| formula | symmetry | lab value | method | remark | result |
|---|---|---|---|---|---|
| orthorhombic ErCrO$_3$ | - | optical gap 3.28 eV (from a Tauc plot for a direct gap, at an unstated temperature, by diffuse reflectance, on a powder) | HSE06 hybrid DFT | 4f levels left out | computed energy gap 4.44 eV |
| AgIrF$_5$ | #15 | - | r2SCAN shifted to the HSE06 gap | - | computed energy difference ΔE (absorption onset minus band gap) 0.06 eV; direct optical absorption onset E$_{onset}$ at 10 μm⁻¹ 2.18 eV; ideal solar cell efficiency for a 0.5 μm thick absorber with direct absorption only 20.1 % |